Li3Mn5Te8 (P-4m2, No. 115) was studied in r²SCAN, where its largest local moment equals 4.31 μB, its volume magnetization μ0M equals 0.52 T, its abs(P(EF)) equals 100 % and its E(lowest non-FM order) − E(FM) equals 29 meV per magnetic atom. calcium peroxide (Cmce, No. 64) was studied in r²SCAN, where its V/N equals 12.6 Å³ per atom. TmZr2 (P6/mmm, No. 191) was studied in r²SCAN, where its percentage of the positive CTE contribution offset by negative-Grüneisen modes at 300 K (r2SCAN) equals 0.00 % and its direction-averaged CLTE at 300 K (full QHA with r2SCAN) equals 8.5 ×10⁻⁶ K⁻¹. barium disilicide (P6/mmm, No. 191) was studied in r²SCAN, where its V/N equals 25.1 Å³ per atom. In the lab, it shows a volume of 26.87 Å³/atom (diffraction). Within r2SCAN+rVV10, AgGaGeSe4 (I-4) is found to have an incompressibility of 42 GPa. PbSnSe4 (P4_122, No. 91) was studied in r²SCAN, where its enthalpy of formation equals -0.26 eV/atom. ZnWN2 (P63/mmc) was studied in derived from AMSET without the carriers' screening of phonons (r2SCAN's bands fitted to HSE06's, with spin-orbit coupling), and from the phonons' Boltzmann equation (r2SCAN), where its maximum p-type thermoelectric figure of merit at 600 K (κL scaled from 300 K) equals 0.060. GdSiBO5 (P2_1/c, No. 14) (temperature: 300) was studied in Boltzmann equation in PET-OMat, on a structure that the potential relaxed and DFT didn't, where its mean lattice thermal conductivity κL at 300 K (BTE, machine learning potential) equals 6.10 W/m·K, its lattice thermal conductivity (LTC) along the highest-LTC direction, MLFF-based BTE, 300 K equals 6.83 W/m·K, its phonon thermal conductivity κph in the direction where it is lowest, from the Boltzmann equation with an ML potential at 300 K equals 5.57 W/m·K, its κL,max/κL,min at 300 K (MLIP, BTE) equals 1.23, its mean phonon thermal conductivity κph at 300 K for isotopically pure material (Boltzmann transport, machine-learned force field) equals 6.15 W/m·K and its mean relative phonon linewidth at 300 K (BTE, machine-learning potential) equals 1.33 %. PrW2Si2C (P4/mmm, No. 123) was studied in r²SCAN, where its ρ equals 9.88 g/cc, its energy relative to competing phases equals 24 meV per atom and its DOS at EF equals 0.36 per eV per atom. Within HSE06+D3, Cu2ZnTiTe4 (P-42m) is found to have an enthalpy of formation of -0.28 eV/atom. Ti5V2O13 (P-1, No. 2) was studied in r2SCANh, where its theoretical minimum direct energy gap equals 1.67 eV, its ρ equals 4.40 g/cc and its energy relative to competing phases equals 13 meV per atom. Within HSE06, PO2Cl (Pna2_1, No. 33) is found to have a theoretical minimum direct energy gap of 7.12 eV, a ρ of 1.85 g/cc and an energy relative to competing phases of 22 meV per atom. Within r2SCAN0, CaCd2(O2)3 (Pbca) is found to have a theoretical electronic band gap of 4.58 eV. LiPo4Te3 (P3121) was studied in r2SCAN+rVV10, where its enthalpy of formation equals -0.20 eV/atom. ZnBe4Te4Se (R3m, No. 160) was studied in HSE06, where its theoretical electronic band gap equals 2.78 eV. Within r²SCAN, V2CCl2 (P-3m1, No. 164) is found to have a largest local moment of 0.67 μB, a volume magnetization μ0M of 0.00 T, an abs(P(EF)) of 0.00 % and an E(lowest non-FM order) − E(FM) of -7 meV per magnetic atom.